Calculated properties

formula & space group & system & functional & remark & computed energy band gap [eV] & observed \\
\hline
Ti2CGe MAX phase & P63/mmc & -0.75% uniaxial strain along [0001] & DFT-PBE & - & 0.00 & unstrained Ti2CGe (P63/mmc): band gap 0 eV (a metal, no gap) \\
Ge2O8SiSn & Immm & - & mBJ & - & 3.77 & - \\
As2Ga2In2PSb & C2 & - & DFT (r2SCAN) & - & 0.23 & - \\
AgBrClLi & P4/mmm & (100) in-plane biaxial strain of -2.4% & PBE+D3 & - & 0.95 & - \\
O2SnZn & P4mm & - & PBE0@PBE & - & 2.89 & - \\
Ag4Bi4SSe7 & R3m & - & DFT (r2SCAN) & - & 0.47 & - \\
Cl4CsIn & P42/nmc & (001) in-plane biaxial strain of -0.75% & HSE06@PBE & - & 5.21 & - \\
MoSe2Te2W & P3m1 & (0001) in-plane biaxial strain of -1% & rev-vdW-DF2 & - & 0.55 & - \\
Ge5SSeTe3 & Cm & uniaxially strained by +3% along [010], zero transverse strain & HSEsol & - & 0.81 & - \\
KZnCO3F & P-6m2 & - & HSE06@PBE & - & 3.16 & - \\
Al4IrPt3 & R3 & uniaxially strained by +2% along [0001], zero transverse strain & DFT-PBE & - & 0.00 & - \\
ordered Hf0.25Zr0.75O2 & Pmm2 & (100) in-plane biaxial strain of +1.6% & HSE06@PBE & - & 6.14 & - \\
B2Fe5Si & I4/mcm & uniaxially strained by +1.5% along [001], zero transverse strain & DFT-PBE & - & 0.00 & unstrained B2Fe5Si (I4/mcm): band gap 0 eV (metallic, no gap) \\
ordered Sn0.375Si0.125Ge0.5 & Cm & (001) in-plane biaxial strain of +0.5% & PBE0 & doubtful: the k-mesh, or the interpolation on it, may be too coarse & 0.47 & - \\
Al2GaInP4 & Pm & Pm-type order, 46% pairs of dissimilar atoms & HSE06@PBE & - & 2.16 & - \\
Zn2SSe & R3m & +1.6% uniaxial strain along [0001], other dimensions held & GLLB-SC & - & 2.55 & - \\
α-quartz germania & - & uniaxially strained by +0.75% along [11-20] & DFT-PBE & - & 3.23 & unstrained GeO2 (hexagonal, quartz type, P3121): band gap 6.6 eV \\
In2N4ScY & Fmmm & - & DFT-PBE & - & 1.17 & - \\
Sb4S3SeTe2 & - & sheet, +2% uniaxial strain along a shortest lattice vector & SCAN & - & 0.71 & - \\
ordered InP0.4As0.6 & Imm2 & +1.5% (010) biaxial strain, out-of-plane dimension fixed & hybrid DFT (HSE06) & - & 0.52 & InP0.4As0.6 (alloy, F-43m): band gap 0.79 eV (film, 77 K, photoluminescence) \\
bct silicon & I4/mmm & - & DFT (LDA) & doubtful: the gap is so narrow that the bands may be crossed or inverted & 0.11 & Si (diamond, Fd-3m): band gap 1.17 eV \\
lead monoxide & Pmn21 & +1.5% (010) biaxial strain, out-of-plane dimension fixed & r2SCAN+rVV10 & - & 2.06 & unstrained PbO (phase not stated): band gap 2.76 eV \\
LaYAl2O6 & I-42m & +3% biaxial strain in the (001) plane & DFT-PBEsol & - & 3.70 & - \\
ordered Cd0.5Zn0.5S & P3m1 & uniaxially strained by +0.75% along [1-100] & HSE06@PBE & - & 2.25 & - \\
ordered Ge0.75Si0.25 & P-4m2 & - & revPBE & - & 0.21 & - \\
Na2S4SiSr & I-42m & - & HSE06@PBE & - & 4.09 & Na2S4SiSr (trigonal): band gap 3.87 eV \\
SnSiO4 & P-6m2 & - & HSE06@PBE & - & 4.76 & - \\
AlGaO3 & R3c & (0001) in-plane biaxial strain of -1% & HSE06@PBE & - & 6.17 & AlGaO3 (alloy, R-3c): band gap 6.45 eV (film, XPS energy-loss onset) \\
Al3As3GaSb & Ima2 & - & HSE06+D3(BJ) & - & 1.30 & - \\
Ge5Si3 & Cm & +4.5% uniaxial strain along [100] & mBJ & - & 0.76 & - \\
AlIn2O6Sc & R3 & uniaxially strained by -4.5% along [0001], zero transverse strain & PBEsol0 & - & 4.98 & - \\
zirconium orthosilicate & P21/c & - & PBEsol+U & - & 2.45 & ZrSiO4 (I41/amd): band gap 7.1 eV (estimate from synchrotron-excited luminescence spectra) \\